Simulation summary

D023 HfAl3 (I4/mmm) | r2SCAN | volume 16.8 Å³/atom
Na2CdSn (P6_3/mmc, no. 194) | r2SCAN | net moment 0.00 μB/atom
Ti6ZnSn (P-6m2, no. 187) | r2SCAN | bulk modulus 109 GPa
NaBaBO3 (C2/m, no. 12) | HSE06 | calculated band gap 5.62 eV
Na2MgSnSe4 (I-4, no. 82) | r2SCAN | energy of formation -1.06 eV/atom
Ca2NiOsO6 (P2_1/c, no. 14) | r²SCANh | net moment 0.00 μB/atom; vs observed: saturation moment per atom = 0.048 μB (powder, 5 K, SQUID hysteresis loop to 5 T)
juangodoyite Na2Cu(CO3)2 | r2SCAN (remark: the magnetic order is undecided) | net moment 0.09 μB/atom
Th2SnC2 (C2/c) | r2SCAN | net moment 0.00 μB/atom
C7H7N2SBr (C2/c, no. 15) | r²SCAN+D4 | density 1.76 g/cm³ | energy above competing phases 244 meV/atom
AgFe2AlTe4 (I-42m, no. 121) | UppASD on a fit to orders in HSE06 | Néel temperature that the spin dynamics takes 279 K
Sb2TeBr (0001) surface (R-3m, no. 166) | r²SCAN+rVV10 | surface energy 0.11 J/m2
CaSc4O6 (C2/m) | r2SCAN | shear modulus 95.8 GPa | Young's modulus 237 GPa
Hf2AlB6 (P6/mmm) | r2SCAN | net moment 0.00 μB/atom
Rb2SiAs2 (Ibam, no. 72) | a photovoltaic cell's simulation (drift-diffusion, with HSE06's gap and AMSET on r²SCAN's bands) | cell efficiency under the lamp 5.93 % | fill factor under the lamp 74 % | short-circuit current per watt under the lamp 119 mA/W | open-circuit voltage under the lamp 0.67 V
TiP-type HfAs (P63/mmc) | r²SCAN+rVV10 | net moment 0.00 μB/atom
β-K2AgF4 | r2SCAN | volume 17.8 Å³/atom; vs observed: K2AgF4 (Cmce): volume = 17.95 Å³/atom (200 K, diffraction)
Zn2SnS4 (I-42m, no. 121) | HSE06 | volume 23.0 Å³/atom
CS2O3F2 (P3121) | r²SCAN+D4 | energy of formation -0.95 eV/atom
C14 TiZn2 (0001) surface | PBEsol | surface energy 1.83 J/m2
Co3GaSn5 (C2/m, no. 12) | r2SCAN | largest atomic moment 0.85 μB | magnetisation 0.07 T | size of the spin polarisation at Fermi level 59 % | lead of parallel spins over the best other order 13 meV per magnetic atom
Ca2PbO4 (101) surface (Pbam, no. 55) | r²SCAN+rVV10 | surface energy 1.23 J/m2
ZrCo2Si2 (I4/mmm) | r2SCAN | calculated band gap 0.00 eV
CoTe2O5 (Pnma, no. 62) | r²SCAN+U | largest altermagnetic splitting 0.11 eV | mean altermagnetic splitting 0.013 eV | lead of the best altermagnetic order over the best other 1.1 meV per magnetic atom
Mg3HgS4 (P-43m) | HSE06 | calculated band gap 2.99 eV